Simulation summary

Formula, Space group, measured, Functional, Remark, Result
NiPS3, C2/m, "ordered moment = 1.05 μB (for Ni, by neutron diffraction)", r2SCAN+rVV10, -, μ_spin(Ni) 1.39 μ_B
orthorhombic CdCs2Ge3Se8, "P212121, orthorhombic", -, DFT-PBE, -, ΔEf -0.65 eV/atom
NiSnZr half-Heusler, -, -, LAK, -, single-crystal elastic constant C33 239 GPa; single-crystal elastic constant C44 68.4 GPa; single-crystal elastic constant C66 68.4 GPa
carlinite (STl2), -, STl2 (anti-CdI2 type): formation enthalpy = -97 kJ/mol, DFT-r2SCAN, -, ΔEf -0.44 eV/atom
Ti2AlC MAX phase, P63/mmc, -, B3LYP, "the same as without the splitting, since it is a metal in B3LYP", maximum phonon frequency at Γ with the non-analytical term correction 634 cm⁻¹
zircon-type GdO4V, -, -, DFT-r2SCAN, -, atomisation energy per atom 6.59 eV/atom
rock-salt InTe, -, -, DFT-r2SCAN, "the same as without the splitting, since it is a metal in r²SCAN", maximum phonon frequency at Γ with the non-analytical term correction 81.9 cm⁻¹
orthorhombic B4O7Pb, "Pmn21, orthorhombic", -, "HSE06, corrected for spin-orbit coupling", -, calculated electronic band gap 5.06 eV